Computed values

## nickel oxide, sheet, +1.2% uniaxial strain in its plane, at right angles to a shortest lattice vector
rigid-ion Morse (force field) results
energy difference ΔE with respect to the unstrained lattice: 1.824 meV/atom
in-plane uniaxial stress (+ tensile, − compressive): 1.187 N/m

## L10 iron platinum, +1% biaxial strain in the (001) plane
DFT (LDA) results
remark: without LO-TO splitting
highest-frequency Γ mode without LO–TO splitting: 238 cm^-1

## marcasite-type osmium diantimonide, +1% uniaxial strain along [100]
HSE06@PBE results
calculated direct band gap: 1.223 eV

## CdZn2O3 [I-4m2], -0.75% biaxial strain in the (001) plane
PET-MAD-S 1.6+D3(BJ) (machine-learned potential) results
energy difference ΔE with respect to the unstrained lattice: 0.329 meV/atom
mean in-plane stress σ∥ (positive = tensile): -0.545 GPa

## PbSeO3, sheet, +3% biaxial strain in its plane
DFT-PBEsol results
electron affinity χ: 2.44 eV

## Ru3Co2Ga5 [R-3m], +3% biaxial strain in the (0001) plane, other dimensions held
DFT-PBE results
energy difference ΔE with respect to the unstrained lattice: 28.45 meV/atom
mean in-plane stress σ∥ (positive = tensile): 11.31 GPa

## Cu2FeInF7 [Imma]
DFT-r2SCAN results
largest atomic spin magnetic moment: 3.720 μ_B

## Zr6FeTe2 [P-62m]
DFT-PBE results
mean atomic volume: 21.3 Å³/atom

## sodium lanthanum titanate [P4/mmm]
DFT-PBE results
remark: without LO-TO splitting
highest-frequency Γ mode without LO–TO splitting: 749 cm^-1

## ordered Sn0.5Si0.5O2 [Pmmm]
PBE+D3(BJ) results
effective mass of electrons: 0.23 m_0

## Fe3Co3Ni2 [Pmmm], at 6 GPa
DFT-PBEsol results
maximum distance from Fe to its first-shell neighbors: 2.486 Å
relative change in volume ΔV/V0: -2.643 %

## NaBiSn2O6 [C2/m]
DFT-PBE results
mean atomic volume: 17.1 Å³/atom

## NaLaO2 [R-3m]
DFT-PBE results
remark: doubtful
directionally averaged hole effective mass (harmonic mean): 1.210 m_0

## MoOsSe2Te2 [P2/m]
DFT-PBE results
E_form: -0.07 eV/atom

## MoCrSi2 [P2_1], -1.6% biaxial strain in the (100) plane
DFT-r2SCAN results
mean atomic volume: 12.9 Å³/atom

## ordered SrHf0.5Ti0.5O3 [I4/m]
DFT-PBEsol results
lowest ω_opt(Γ) (< 0 if imaginary): -26.46 cm^-1

## WHfS4 [R3m], on the lattice of WMoS4
vdW-DF results
D(E) averaged from about 0.2 eV below to about 0.2 eV above EF: 0.126 states/eV per atom

## ordered SrZr0.5Hf0.5O3 [Pmm2]
DFT-PBEsol results
theoretical density: 6.406 g/cm3
average nearest-neighbor distance: 2.162 Å
unit-cell edge length a: 4.106 Å
cell parameter along the b axis: 8.217 Å
unit-cell parameter c: 4.156 Å
average of the 5 shortest interatomic distances from the Hf site: 2.048 Å

## 1T-ferrous chloride, on the lattice of FeBr2
rev-vdW-DF2 results
D(E) averaged from about 0.2 eV below to about 0.2 eV above EF: 1.106 states/eV per atom
Fermi velocity averaged over the Fermi surface: 1.056 10⁵ m/s
spin polarisation of the electronic states near the Fermi level: -100 %
largest atomic spin magnetic moment: 3.528 μ_B
experiment: unstrained FeCl2 (R-3m): ordered moment = 4.2 μB (for Fe, 4.2 K)

## nickel antimonide [Fm-3m]
DFT-r2SCAN results
mean atomic volume: 17.8 Å³/atom
experiment: NiSb (P63/mmc): volume = 17.28 Å³/atom (diffraction)

## B3Bi3N8 [P-6]
PET-OMAD-S (machine-learned potential) results
E_form: 0.50 eV/atom

## zirconium germanate [Cmmm]
rigid-ion Morse (force field) results
remark: without LO-TO splitting
highest-frequency Γ mode without LO–TO splitting: 956 cm^-1
experiment: ZrGeO4 (I41/a): highest zone-centre phonon = 802 cm⁻¹ (powder, Raman spectroscopy)

## ordered SnSe0.4Te0.6 [R-3m], -1.2% uniaxial strain along [0001]
DFT (LDA) results
energy difference ΔE with respect to the unstrained lattice: 0.610 meV/atom
σ_uniaxial (tensile > 0): -0.565 GPa

## Ta2TiSi6 [C222]
DFT-PBE results
E_form: -0.52 eV/atom